Computed values

| formula | symmetry | case | method | result | experiment |
|---|---|---|---|---|---|
| Co<sub>3</sub>NiIn<sub>12</sub> | Amm2, orthorhombic | at 1.5 GPa | SG4 | density of states within about 0.4 eV of the Fermi level 0.448 states/eV per atom | - |
| Hf<sub>3</sub>SiO | Cmcm, orthorhombic | - | PBEsol | density of states within about 0.2 eV of the Fermi level 0.307 states/eV per atom | - |
| WCr10 | C2/m | -0.5% biaxial strain in the (010) plane | PET-MAD-S 1.6 (machine-learned potential) | energy relative to the unstrained cell 0.916 meV/atom; mean in-plane stress, positive in tension -2.389 GPa | - |
| Al3SbO7 | R3m | - | MACE-MPA-0 (machine-learned potential) | bulk modulus 131 GPa | - |
| manganese monoboride | I4<sub>1</sub>/amd, tetragonal | - | r2SCAN | volume 8.4 Å³ per atom | MnB (Pnma): volume 8.58 Å³/atom (diffraction) |
| RuPt<sub>6</sub>Ni | P4/mmm, tetragonal | - | LDA (VWN) | magnetic moment 0.05 μB per atom | - |
| Ag5Al2 | I4/mmm | - | r2SCAN+SOC | density of states within about 0.2 eV of the Fermi level 0.226 states/eV per atom | - |
| ordered Mg<sub>0.4</sub>Cd<sub>0.4</sub>Hg<sub>0.2</sub>Te | Cm, monoclinic | +2% equibiaxial strain in (001), other strain components zero | LDA | electron effective mass 0.08 electron masses | - |